DFT results

Formula; Symmetry; Case; Functional; Remark; Result; measured
NbWS₄; C2/m, No. 12; at 3 GPa; GFN1-xTB (tight binding); -; volume per atom 15.9 Å^3/atom; -
fcc Co; -; -; DFT-PBEsol; -; Debye temperature derived from elastic moduli 537.4 K; Debye temperature 410 K (cubic)
ZrGeSi₄N₈; R3m, No. 160; -1% biaxial strain in the (11-20) plane; SevenNet-l3i5+D3(BJ) (machine-learned potential); -; volume per atom 9.4 Å^3/atom; -
HfAlCrN₃; I4mm, No. 107; -; DFT-PBEsol; -; net magnetization 0.40 μB/atom; -
Ba2LaSbO6; C2/m; -; DFT-PBEsol; -; volume per atom 16.0 Å^3/atom; -
SrEuAl8; Cmmm; -4.5% biaxial strain in the (001) plane; DFT-PBE; -; "largest single-site spin moment (m_max) 6.528 μ_B; strain energy Es 34.70 meV/atom; mean in-plane stress σ∥ (positive = tensile) -5.872 GPa"; -
ScCu2GaO4; P-3m1; +3% biaxial strain in the (0001) plane, other dimensions held; PBEsol+U; -; computed Eg (direct) 1.438 eV; -
c-BN; -; -1.5% uniaxial strain along [111]; DFT-PBEsol; -; lowest zone-centre optic mode frequency (negative when imaginary) 1054 cm⁻¹; -
wurtzite CdTe; P6₃mc, No. 186; at 1.5 GPa; HSE06@PBE; -; computed Eg 1.43 eV; CdTe (P63mc): band gap 1.47 eV (film, UV-Vis absorption)
Ti₂LaNaO₆; I4̄2m, No. 121; +2.4% biaxial strain in the (100) plane; DFT-HSE06; -; computed Eg 3.28 eV; -
GeInGa₃Te₇; P3m1, No. 156; on the lattice of GeBiGa3Te7; rev-vdW-DF2; -; mean density of states in a window of roughly ±0.4 eV centred on EF 0.418 states/eV per atom; -
InSc₂YN₄; I4/mmm, No. 139; +2.25% shear strain between [110] and [001]; DFT-PBEsol; -; computed Eg (direct) 0.568 eV; -
InSc₄Y₂N₇; Cm, No. 8; -0.75% uniaxial strain along [100]; DFT (LDA); -; "first-shell Sc bond distance (max.) 2.326 Å; ⟨ε⊥⟩ 0.185 %"; -
Hf2ZrTiO8; P-42m; -3% biaxial strain in the (001) plane; DFT-PBE; doubtful; "harmonic average of the effective mass of holes over crystal directions 2.574 m₀; strain energy Es 28.09 meV/atom"; -
ordered Ge₀.₃₇₅Si₀.₆₂₅; P3m1, No. 156; -1% biaxial strain in the (0001) plane; GFN1-xTB (tight binding); -; "strain energy Es 2.543 meV/atom; mean in-plane stress σ∥ (positive = tensile) -1.815 GPa"; -
3R-GaSe; -; -1.2% biaxial strain in the (0001) plane; rev-vdW-DF2; without LO-TO splitting; highest optical phonon frequency at Γ 301 cm⁻¹; unstrained GaSe (γ, R3m): highest zone-centre phonon 307.4 cm⁻¹ (single crystal, 298 K, A1 mode, Raman scattering)
VWCN; R3m; -1% uniaxial strain along [0001]; DFT-r2SCAN; -; computed Eg 0.00 eV; -
3R-WS2; R3m; -2.25% biaxial strain in the (0001) plane, other dimensions held; PBE+D3(BJ); -; "⟨dNN⟩ 2.393 Å; shortest W nearest-neighbour distance 2.392 Å; first-shell W bond distance (max.) 2.393 Å"; -
SnPt2Te6; P-3m1; -2.4% uniaxial strain along [0001]; revPBE; -; computed Eg 0.00 eV; -
VTiCrN₃; P3m1, No. 156; -; DFT-PBE; doubtful; mean density of states in a window of roughly ±0.4 eV centred on EF 0.826 states/eV per atom; -
Ta₂CoPb₃O₉; Cmm2, No. 35; -; DFT-r2SCAN; -; net magnetization 0.20 μB/atom; -
PdSi; Pm3̄m, No. 221; at 1.5 GPa; WC; doubtful: it includes the strain energy of another functional's geometry; enthalpy relative to the Pnma phase 267.7 meV/atom; -
NbPt3S6Se2; P2/m; -3% biaxial strain in the (100) plane; PBE+D3(BJ); -; volume per atom 18.3 Å^3/atom; -
ordered GaP₀.₂As₀.₈; R3m, No. 160; +0.5% biaxial strain in the (0001) plane; GFN1-xTB (tight binding); -; "strain energy Es 0.438 meV/atom; mean in-plane stress σ∥ (positive = tensile) 0.600 GPa"; -